Computed values

gray arsenic (No. 166), two-dimensional (2D) nanosheet, 1-layer-thick film by HSE -> calculated E_g 2.19 eV; vs experimental value: bulk As (grey amorphous): band gap 1.2 eV (300 K)
AlBPN (I212121) by PBEsol0 -> calculated E_g 1.97 eV
ordered Mg0.5Cd0.5Te (No. 160) by HSE -> calculated E_g 2.19 eV
(1 1 1) L12 LuPd3 surface, d_slab = 4.6 Å by GGA-PBE -> calculated E_g 0.00 eV; vs experimental value: bulk LuPd3 (Pm-3m): band gap 0 eV (a metal, no gap)
(10-10) CoMn surface (No. 166), d_slab = 4.9 Å by GGA-PBEsol (remark: doubtful) -> calculated E_g 0.00 eV
CdNiCl4 (No. 12), two-dimensional (2D) nanosheet, 2 ML by LDA -> calculated E_g 0.85 eV
HfSnS2Se2 (No. 6), two-dimensional (2D) nanosheet, 2 ML by HSE (remark: doubtful: the gap is so narrow that the bands may be crossed or inverted) -> calculated E_g 0.14 eV
BaPbTiSnO6 (No. 216) by GW (G₀W₀@PBE) -> calculated E_g 3.84 eV